compound & space group & system & functional & remark & result & experiment \\
\hline
Ba$_2$TiTaO$_6$ & Fm-3m & - & r2SCAN & the magnetic order is undecided & total magnetic moment per atom 0.00 μ_B/atom & - \\
thallium(III) fluoride (TlF$_3$) & P6$_3$/m & - & HSE06 & - & atomic volume 13.1 A^3/atom & TlF3 (Pnma): volume = 12.25 Å³/atom (diffraction) \\
Li$_5$Mn$_3$F$_{12}$ & P1 & element: Li & r2SCAN+U & - & average lithium binding energy E$_b$ 5.15 eV per atom; average voltage for full Li extraction 5.15 V; volume expansion on Li insertion, relative to the empty host 17.3 %; energy above the convex hull of competing phases for the host emptied of all lithium 112 meV atom⁻¹; cathode specific energy vs. Li metal 1615 Wh/kg & - \\
KMnBr$_3$ & I4/mcm & transition: Néel & r2SCAN+U+rVV10 fit to orders, Monte Carlo & - & Néel point from a spin-model fit to magnetic orders 72 K & - \\
Sc$_3$Pt$_2$AuIn$_3$ & P-62m & - & r2SCAN & - & mass density 10.04 g/cm3; energy above the convex hull of competing phases -2 meV atom⁻¹; crystal binding energy relative to isolated atoms 4.72 eV per atom; density of states at the Fermi level 0.39 per eV per atom & - \\
CaZnSn & P63mc & - & r2SCAN & - & atomic volume 23.6 A^3/atom & volume = 23.86 Å³/atom (diffraction) \\
orthorhombic nickel germanide & - & - & r2SCAN+rVV10 & - & mass density 8.30 g/cm3; energy above the convex hull of competing phases -41 meV atom⁻¹; crystal binding energy relative to isolated atoms 4.77 eV per atom; density of states at the Fermi level 0.28 per eV per atom & - \\
Hf$_2$TiO$_6$ & P2$_1$/c & - & HSE06 & - & formation enthalpy -3.46 eV per atom & - \\